First-principles data

* hexagonal Ge2Hf3Ni3Si in P-62m, #189: GGA-PBEsol average volume per atom 14.7 Å³ per atom
* BaAl2PbO6 in R-3: HSE theoretical min. direct gap 4.556 eV, hole eff. mass (directional harmonic avg.) 1.508 m_e
* monoclinic BaMg3O6Sr2 in C2, #5: HSE06+BSE n(589 nm) with excitonic effects 1.940
* MnTe in P63/mmc: DFT-LDA (remark: not the ground state; doubtful: it relaxed to a cell whose proportions differ from the given one's by over 8%) average volume per atom 16.6 Å³ per atom [experimental value: MnTe (Fm-3m): volume 26.73 Å³/atom (diffraction)]
* monoclinic ordered Ba2Sn0.5Ge0.5Bi2 in Cm, #8, biaxial ε_∥ = +2.4%, (010) plane: GGA-PBEsol average volume per atom 37.8 Å³ per atom
* tetragonal Ba4O5Zn in I4, #79: r²SCAN formation energy from the elements -2.44 eV per atom
* trigonal Be3Se4Te2Zn3 in P3m1, #156: HSE theoretical min. direct gap 2.006 eV
* orthorhombic AgPSe in Pnma, #62: r²SCAN formation energy from the elements -0.08 eV per atom
* EuIr2Sb2 in I4/mmm: SevenNet-l3i5 (machine-learned potential) formation energy from the elements -0.53 eV per atom
* rhombohedral ordered In0.25Ga0.75Ni in R-3m, #166, +1.5% uniaxial strain parallel to [11-20]: r²SCAN DOS within ~0.2 eV of E_F 0.421 states/eV per atom, energy difference ΔE with respect to the unstrained lattice 1.000 meV per atom, uniaxial stress (+ tensile, − compressive) 1.664 GPa
* Pd3ZnO6 in Cmmm, -1% uniaxial strain along [010]: HSE theoretical electronic band gap 1.18 eV
* orthorhombic AuH3Na4 in Fmmm, #69: GGA-PBEsol formation energy from the elements -0.09 eV per atom
* CoPtSi4 in P4/mmm: DFT-LDA DOS within ~0.2 eV of E_F 0.203 states/eV per atom
* tetragonal Al3CuMo2 in P4/mmm, #123: HSE formation energy from the elements -0.09 eV per atom
* cubic CuTi3 in Pm-3m, #221, (110) biaxial strain, ε_∥ = +1%, ε_⊥ = 0: GGA-PBEsol average nearest-neighbor distance ⟨d_NN⟩ 2.770 Å, minimum first-shell distance around Ti 2.770 Å, longest Ti bond length in the first coordination shell 2.798 Å
* trigonal ordered WVS0.5Te3.5 in P3m1, #156, biaxial ε_∥ = +1%, (0001) plane: HSE DOS within ~0.4 eV of E_F 0.101 states/eV per atom, spin polarization near the Fermi level 18.14 %, largest local magnetic moment (spin contribution) 1.476 Bohr magnetons